Calculated properties

1. triclinic Li2BiPF12 (space group P-1): GGA-PBEsol enthalpy of formation -2.41 eV atom⁻¹
2. monoclinic ordered ScAl0.5Ga0.5O3 (space group Cm): LDA mean atomic volume 11.2 Å³/atom
3. MgO (space group Fm-3m): LDA frequency of the highest optical mode at Γ in the computed cell 573.2 cm^-1
4. orthorhombic V7WCN5 (space group Amm2), sheared by +5.4% between the [100] and [010] axes: SevenNet-0 (machine-learned potential) strain-induced change in total energy 10.85 meV/atom, shear stress τ 6.588 GPa
5. tetragonal aluminum tantalate (space group I4_1md): HSEsol calculated band-gap energy 4.12 eV
6. BaSrRuTiO6 (space group F-43m): GGA-PBE (remark: doubtful) net spin moment 0.20 μB per atom
7. FePdNi2 (space group R3m): WC net spin moment 1.09 μB per atom
8. cubic Sn3C5 (space group P-43m): LDA mean atomic volume 12.3 Å³/atom
9. hexagonal K6ZnS4 (space group P6_3mc), uniaxial strain ∥ [11-20]: +1.5%: MACE-MPA-0 (machine-learned potential) mean atomic volume 29.7 Å³/atom
10. orthorhombic MnFe2Pd2Ni7 (space group Pmm2), uniaxial strain ∥ [010]: -0.8%: GGA-PBE maximum first-shell Fe–neighbour separation r_max 2.617 Å, mean ε_trans 0.298 %
11. tetragonal strontium zirconate (space group P4mm): HSE calculated band-gap energy 5.00 eV
12. HfO2 (space group P42/nmc), +1.5% biaxial strain in the (001) plane: PET-OMAD-S (machine-learned potential) mean atomic volume 11.1 Å³/atom; vs measured: unstrained HfO2 (P21/c): volume 11.53 Å³/atom (diffraction)
13. Al4P2AsSb (space group Pmm2): LDA hole effective mass mh* harmonically averaged over directions 0.370 m0
14. tetragonal NbW (space group I4_1/amd), -3% biaxial (110) strain at constant perpendicular cell length: GGA-PBE mean distance to the closest neighbouring atom 2.718 Å, smallest first-neighbour distance of niobium 2.718 Å, maximum first-shell Nb–neighbour separation r_max 2.774 Å
15. tetragonal VCo4Si10 (space group I4/mmm): GGA-PBE net spin moment 0.05 μB per atom
16. LaOBiS2, two-dimensional (2D) nanosheet: r²SCAN+rVV10 E_vac − E_CBM 4.30 eV